BiLaNa2S3Te in Pm, monoclinic, under uniaxial strain of -0.5% in the [001] direction | r2SCAN0 | calculated minimum direct energy gap 3.505 eV
SnSi7 in Amm2, on the lattice of GeSi7 | r²SCAN | calculated minimum direct energy gap 0.387 eV
Cu2In2MgS5 in Cm, monoclinic, biaxial ε∥ = +1.5%, (010) plane | HSE06 | calculated minimum direct energy gap 1.213 eV | E(ε) − E(0) 3.473 meV atom⁻¹ | avg. in-plane stress (+ = tension) 1.692 GPa
AgAuN4Te2 in P-1 | HSE06+D3 | calculated minimum direct energy gap 1.165 eV
CdBeSSe in P3m1 | DD-RSH-CAM | calculated minimum direct energy gap 3.239 eV
O9Se4 in R-3, rhombohedral, under biaxial strain of -3% in the (0001) plane, other dimensions fixed | rVV10 | calculated minimum direct energy gap 1.522 eV
V2O5 (vanadium pentoxide) in P-1, triclinic, under uniaxial strain of -2% in the [100] direction | HSE06+D3(BJ) (remark: doubtful: the step to a band edge, which was taken from another method's bands, may not hold here) | calculated minimum direct energy gap 3.621 eV; vs experiment: unstrained V2O5 (Pmmn): smallest direct gap = 2.3 eV (powder, diffuse reflectance)
ZrS2 (zirconium disulfide) in P63mc, hexagonal, under uniaxial strain of +1% in the [11-20] direction | HSE06+D3 | calculated minimum direct energy gap 2.498 eV | E(ε) − E(0) 0.854 meV atom⁻¹ | stress along the uniaxial loading direction (positive for tension) 1.261 GPa
AsF4 in P1, triclinic, P = 1.5 GPa | GW (G0W0 from r2SCAN) | calculated minimum direct energy gap 8.763 eV
HgAg2SiTe4 in I-42m | HSE06 | calculated minimum direct energy gap 0.642 eV
Mg3S4Zn in Cmmm, orthorhombic | HSEsol | calculated minimum direct energy gap 2.424 eV
Br6GeRbSb in P312, trigonal, +2% [0001] uniaxial strain, lateral dimensions fixed | PBEsol+SOC | calculated minimum direct energy gap 2.500 eV
Al5BN6 in P31m, trigonal, under uniaxial strain of +1% in the [0001] direction | DD-RSH-CAM | calculated minimum direct energy gap 6.718 eV
AlIrLi2O4 in P2/m, monoclinic, biaxial ε∥ = +1%, (100) plane | vdW-DF-cx | calculated minimum direct energy gap 1.682 eV
Ga2In2S3Se in P3m1, trigonal, P = 3 GPa | HISS | calculated minimum direct energy gap 2.318 eV
CdNa2SSnTe3 in Cm, monoclinic, keeping the Na2ZnSnSTe3 lattice | optB88-vdW | calculated minimum direct energy gap 0.364 eV
Bi2Li2O2SSe in P4mm, tetragonal | HSE06 | calculated minimum direct energy gap 2.323 eV
CaSe3 in Aea2 | ωB97X | calculated minimum direct energy gap 5.564 eV
lonsdaleite germanium, biaxial ε∥ = +0.8%, (0001) plane | HSE06 | calculated minimum direct energy gap 0.166 eV
Cl6RbSrTl in P312, trigonal, keeping the CsSrTlCl6 lattice | HSE06 | calculated minimum direct energy gap 3.821 eV
Al2In2NP3 in C2, monoclinic, keeping the Ga2Al2NP3 lattice | HSE06 | calculated minimum direct energy gap 1.319 eV
CuZn2GaTe4 in I-42m, on the lattice of CuCd2GaTe4 | HSE06 | calculated minimum direct energy gap 1.195 eV
BrCs2IO8 in I-4m2, tetragonal, biaxial ε∥ = +1%, (001) plane | HSE06 | calculated minimum direct energy gap 4.643 eV
ScNbO4 in F-43m, on the lattice of AlNbO4 | DD-r2SCANH | calculated minimum direct energy gap 8.882 eV; vs experiment: unstrained ScNbO4 (monoclinic wolframite-type, P2/c): band gap = 4.8 eV (powder, UV-vis diffuse reflectance)